- PbI2 (space group Cmc21): BEEF-vdW volume 48.1 Å³/atom [measured: PbI2 (R-3m): volume 41.84 Å³/atom (diffraction)]
- Cu<sub>2</sub>SeTe (space group I-42d): DFT-PBEsol volume 21.9 Å³/atom